Calculated properties

At the MACE-MPA-0 (machine-learned potential) level, In3PAsBi in Imm2, orthorhombic shows a cell volume per atom of 31.7 Å^3/atom. According to DFT (LDA), GeBi2SeTe3 in Imm2, orthorhombic (at 3 GPa) (remark: doubtful: the gap is so narrow that the bands may be crossed or inverted) has a computed Eg of 0.06 eV. At the PET-OMat-S (machine-learned potential) level, GaAlN2 in P3m1 (-2% biaxial strain in the (0001) plane) shows a cell volume per atom of 10.8 Å^3/atom. At the rev-vdW-DF2 level, PbMgSSe in Pm (at 4 GPa) shows a lattice parameter along the a axis of 4.024 Å, a unit cell dimension b of 4.015 Å, a c of 11.35 Å, a theoretical density of 6.204 g cm⁻³, a shortest Mg–neighbor distance in the first coordination shell of 2.655 Å and a ΔV/V0 of -7.528 %. According to DFT-PBEsol, GeO2 in Ima2, orthorhombic has a theoretical density of 3.017 g cm⁻³, an average nearest-neighbor distance of 1.745 Å, a lattice parameter along the a axis of 10.92 Å, a unit cell dimension b of 8.301 Å, a c of 5.080 Å and a ⟨dNN⟩ (Ge site, 4-fold coordination) of 1.752 Å. When GeO2 (tetragonal, P42/mnm) is measured, the density is 6.239 g/cm³ (298 K). According to PBE+D3, rock-salt BaSe in Fm-3m has a cell volume per atom of 36.9 Å^3/atom. Measurements on it find a volume of 35.94 Å³/atom (diffraction). At the DFT-PBEsol level, ZrNbCSi in R3m, rhombohedral shows an electronic density of states near the Fermi level (within about 0.2 eV) of 0.679 states/eV per atom and a mean magnitude of the group velocity on the Fermi surface of 3.490 10⁵ m/s. At the GFN1-xTB (tight binding) level, 4H-SiC in P63mc, hexagonal (biaxial ε∥ = +3.6%, (0001) plane) shows a computed Eg^dir of 3.131 eV. In experiments on unstrained SiC (cubic, F-43m), the smallest direct gap is 6.0 eV (300 K). At the DFT (LDA) level, NiSb in Fm-3m, cubic shows a cell volume per atom of 16.8 Å^3/atom. In the lab, NiSb (P63/mmc) shows a volume of 17.28 Å³/atom (diffraction). According to DFT-PBEsol, half-Heusler LaPtBi has a cell volume per atom of 27.0 Å^3/atom. According to DFT-r2SCAN, InAl2Sb3 in P1 (+4.5% uniaxial strain along [001]) has a distance from antimony to the furthest atom in its first coordination sphere of 2.870 Å and an average transverse strain of -1.077 %. According to SCAN, spinel Sn3N4 in Fd-3m (remark: doubtful: it includes the strain energy of another functional's geometry) has a total energy with respect to the I-43d structure of -138.6 meV atom⁻¹.